{"formula": "orthorhombic W3TaSe4Te4", "sg": "Pmm2", "xc": "optB88-vdW", "near-Fermi-level density of states (DOS, window half-width ≈ 0.4 eV) [states/eV per atom]": 0.253}
{"formula": "orthorhombic InYAl2N4", "sg": "Pmm2", "xc": "GGA-PBE", "V/N [Å^3/atom]": 13.0}
{"formula": "pyrochlore-type In2Si2O7", "case": "at 6 GPa", "measured": "In2Si2O7 (C2/m) at ambient pressure: highest zone-centre phonon = 1175 cm⁻¹ (infrared spectroscopy)", "xc": "GGA-PBEsol", "remark": "without LO-TO splitting", "maximum zone-center phonon frequency (no LO-TO splitting) [cm⁻¹]": 848}
{"formula": "AuAlSb4O12", "sg": "P2/m", "case": "-0.8% biaxial strain in the (010) plane", "xc": "GGA-PBE", "a [Å]": 4.535, "b-axis lattice constant [Å]": 9.412, "cell parameter along the c axis [Å]": 5.205, "mass per unit volume [g/cm3]": 6.749, "nearest-neighbor distance averaged over all atoms [Å]": 2.025, "min. O–1NN distance [Å]": 1.967}
{"formula": "LiTaF3", "sg": "R-3", "xc": "GGA-PBEsol", "V/N [Å^3/atom]": 10.6}
{"formula": "monoclinic Hf2ZrSiO8", "sg": "Cm", "xc": "r²SCAN", "calculated electronic band gap [eV]": 4.08}
{"formula": "monoclinic ordered MgSnS1.5Se0.5", "sg": "Cm", "xc": "GGA-PBEsol", "mean Mg-site bond distance (CN = 6) [Å]": 2.668}
{"formula": "cubic SbF3", "sg": "Pm-3m", "measured": "SbF3 (Ama2): volume = 16.76 Å³/atom (diffraction)", "xc": "GGA-PBE", "V/N [Å^3/atom]": 21.6}
{"formula": "trigonal Hg3S2Se", "sg": "P3m1", "xc": "MACE-MPA-0+D3(BJ) (machine-learned potential)", "remark": "without LO-TO splitting", "maximum zone-center phonon frequency (no LO-TO splitting) [cm⁻¹]": 264}
{"formula": "stannite Cu2CdSnSe4", "measured": "band gap = 0.94 eV (stannite, 300 K, direct, average or recommended value)", "xc": "HSE", "calculated electronic band gap [eV]": 0.58}
{"formula": "Mg4MnO5", "sg": "I4/mmm", "case": "-1% biaxial strain in the (001) plane", "xc": "GGA-PBEsol", "a [Å]": 2.965, "cell parameter along the c axis [Å]": 21.56, "mass per unit volume [g/cm3]": 4.068, "nearest-neighbor distance averaged over all atoms [Å]": 2.096, "min. Mn–1NN distance [Å]": 2.096, "maximum distance from Mn to its first-shell neighbors [Å]": 2.233}
{"formula": "rhombohedral NiPt", "sg": "R-3m", "case": "+1% biaxial strain in the (0001) plane", "xc": "SevenNet-0 (machine-learned potential)", "energy difference ΔE with respect to the unstrained lattice [meV/atom]": 3.597, "average in-plane normal stress (+ tensile, − compressive) [GPa]": 4.155}
{"formula": "monoclinic Co2Ag3Cu", "sg": "P2/m", "xc": "WC", "net magnetic moment μ [μB/atom]": 0.56}
{"formula": "TiNb3CN3", "sg": "P4/mmm", "case": "+2% biaxial strain in the (001) plane", "xc": "r²SCAN", "a [Å]": 4.480, "cell parameter along the c axis [Å]": 4.342, "mass per unit volume [g/cm3]": 7.253, "nearest-neighbor distance averaged over all atoms [Å]": 2.171, "min. Nb–1NN distance [Å]": 2.171, "maximum distance from Nb to its first-shell neighbors [Å]": 2.240}
{"formula": "Ba3FeN3", "sg": "P63/m", "xc": "LDA", "near-Fermi-level density of states (DOS, window half-width ≈ 0.4 eV) [states/eV per atom]": 0.418, "maximum local spin moment [μB]": 1.387}
{"formula": "orthorhombic ordered Ba0.5Sr0.5RuO3", "sg": "Imm2", "case": "+1% biaxial strain in the (001) plane", "xc": "HSE", "calculated electronic band gap [eV]": 0.00}